Fe(C2H2N9)2·4H2O (P21/c): calculated and measured properties

Volume
- calculated, r2SCAN+rVV10: 8.96 Å³/atom
- experiment: 9.56 Å³/atom (296 K, diffraction)